Computed values

AM05 run on Sr3HfRuO7 [I4mm] (remark: doubtful: the run may have ended in a false, metastable or unconverged electronic or spin state) finished: DOS near EF (about ±0.4 eV) = 0.398 states/eV per atom, largest local magnetic moment (spin contribution) = 0.001 μB
DFT (PBE) run on Mg2HgIn2Pb [Pm], -2% biaxial strain in the (010) plane finished: DOS near EF (about ±0.4 eV) = 0.396 states/eV per atom
DFT (PBEsol) run on orthorhombic Ru4CoNiAl6 [Cmmm], ε_biax = +2% in the (001) plane, all other strains zero (remark: doubtful) finished: DOS near EF (about ±0.4 eV) = 0.546 states/eV per atom, spin polarization around the Fermi energy = -10.96 %, largest local magnetic moment (spin contribution) = 0.360 μB
r²SCAN+rVV10 run on trigonal SnMoSe4 [P-3m1] finished: DOS near EF (about ±0.4 eV) = 0.229 states/eV per atom
DFT (PBEsol) run on trigonal Ge3C2S2 [P3], +3% (0001) biaxial strain finished: DOS near EF (about ±0.4 eV) = 0.191 states/eV per atom, strain-induced change in total energy = 3.885 meV per atom, half-trace of the in-plane stress tensor (compression negative) = 1.203 GPa
DFT (PBE) run on monoclinic NbHf3O8 [P2/m], uniaxial [010] strain of +3% (remark: doubtful) finished: DOS near EF (about ±0.4 eV) = 0.304 states/eV per atom
LAK run on rhombohedral AuCuSn2 [R3] finished: DOS near EF (about ±0.4 eV) = 0.320 states/eV per atom
DFT (PBEsol) run on Ga6SbPSe4 [C2/m] finished: DOS near EF (about ±0.4 eV) = 0.289 states/eV per atom
TPSS run on orthorhombic WHfIr2O8 [Pmmm] finished: DOS near EF (about ±0.4 eV) = 0.405 states/eV per atom
SCAN run on monoclinic Ga4Al4N7Sb [Cm] finished: DOS near EF (about ±0.4 eV) = 0.079 states/eV per atom
DFT (PBEsol) run on In3Al3N2As4 [P3m1], at 1 GPa finished: DOS near EF (about ±0.4 eV) = 0.117 states/eV per atom
DFT (r2SCAN) run on hexagonal ordered W0.375Mo0.625N [P-6m2] finished: DOS near EF (about ±0.4 eV) = 0.363 states/eV per atom
DFT (PBE) run on rock-salt mercuric oxide (remark: doubtful) finished: DOS near EF (about ±0.4 eV) = 0.193 states/eV per atom
DFT-LDA run on tetragonal FeZnTe2 [P-4m2] (remark: doubtful) finished: DOS near EF (about ±0.4 eV) = 0.869 states/eV per atom
AM05 run on hexagonal ordered FeGe0.5Si0.5 [P-6m2], +3% (0001) biaxial strain finished: DOS near EF (about ±0.4 eV) = 0.899 states/eV per atom, spin polarization around the Fermi energy = -57.57 %, largest local magnetic moment (spin contribution) = 1.127 μB
vdW-DF-cx run on monoclinic Ta4WTiC6 [C2/m], -2.4% (100) biaxial strain finished: DOS near EF (about ±0.4 eV) = 0.317 states/eV per atom, strain-induced change in total energy = 25.28 meV per atom, half-trace of the in-plane stress tensor (compression negative) = -16.24 GPa
LAK run on trigonal Ta2NbN3 [P3] (remark: doubtful: the average over energy may be far from the value at the Fermi level itself, and can even change the other way) finished: DOS near EF (about ±0.4 eV) = 0.097 states/eV per atom
DFT (PBE) run on monoclinic CoPtNi6Si4 [Pm], uniaxial [010] strain of +0.8% finished: DOS near EF (about ±0.4 eV) = 0.449 states/eV per atom, strain-induced change in total energy = 0.443 meV per atom, σ_uniaxial (tensile > 0) = 1.474 GPa
revPBE run on trigonal ordered CuS0.5Se0.5 [P3m1], -2% (100) biaxial strain finished: DOS near EF (about ±0.4 eV) = 0.345 states/eV per atom
DFT (PBE) run on Ti3Co2Ni2Si5 [Pmm2], +3% biaxial strain in the (001) plane, other dimensions held finished: DOS near EF (about ±0.4 eV) = 0.450 states/eV per atom, strain-induced change in total energy = 26.88 meV per atom, half-trace of the in-plane stress tensor (compression negative) = 9.396 GPa
PW91 run on MnPd2Sb [P4/mmm], spins alternating (100) planes finished: DOS near EF (about ±0.4 eV) = 0.599 states/eV per atom, largest local magnetic moment (spin contribution) = 3.979 μB [experiment: MnPd2Sb (Fm-3m): ordered moment = 4.4 μB (for Mn, magnetic and neutron diffraction study)]
r²SCAN+rVV10 run on monoclinic CuC5As3H4S [P2_1], 4 GPa finished: DOS near EF (about ±0.4 eV) = 0.140 states/eV per atom
r²SCAN+rVV10 run on monoclinic ordered TaW0.25Mo0.75N2 [C2/m] finished: DOS near EF (about ±0.4 eV) = 0.382 states/eV per atom
vdW-DF2 run on orthorhombic ordered Hf0.25Zr0.75Se2 [Cmmm] (remark: doubtful) finished: DOS near EF (about ±0.4 eV) = 0.382 states/eV per atom
DFT (r2SCAN) run on Hf6ZrN7 [C2/m], +2.4% biaxial strain in the (001) plane, other dimensions held finished: DOS near EF (about ±0.4 eV) = 0.319 states/eV per atom, strain-induced change in total energy = 25.98 meV per atom, half-trace of the in-plane stress tensor (compression negative) = 14.44 GPa
DFT (PBEsol) run on NbMoGe2Si2 [Pm], +0.75% biaxial strain in the (001) plane finished: DOS near EF (about ±0.4 eV) = 0.341 states/eV per atom
PBE+D3 run on In5Bi3 [I4/mcm] finished: DOS near EF (about ±0.4 eV) = 0.524 states/eV per atom
LAK run on monoclinic ordered Zr0.5Ti0.5Si2 [C2/m] finished: DOS near EF (about ±0.4 eV) = 0.273 states/eV per atom
DFT (r2SCAN) run on Mo4FeS8 [F-43m], on the lattice of V4FeS8 finished: DOS near EF (about ±0.4 eV) = 0.470 states/eV per atom, spin polarization around the Fermi energy = 6.82 %, largest local magnetic moment (spin contribution) = 3.452 μB
DFT (PBEsol) run on orthorhombic Rh5Ga2As [Pbam] finished: DOS near EF (about ±0.4 eV) = 0.542 states/eV per atom
DFT (r2SCAN) run on HfMo2N3 [P-6m2], -2.4% biaxial strain in the (0001) plane finished: DOS near EF (about ±0.4 eV) = 0.370 states/eV per atom, strain-induced change in total energy = 23.49 meV per atom, half-trace of the in-plane stress tensor (compression negative) = -15.19 GPa
LAK run on monoclinic ordered WNbS3.5Se0.5 [Pm] finished: DOS near EF (about ±0.4 eV) = 0.392 states/eV per atom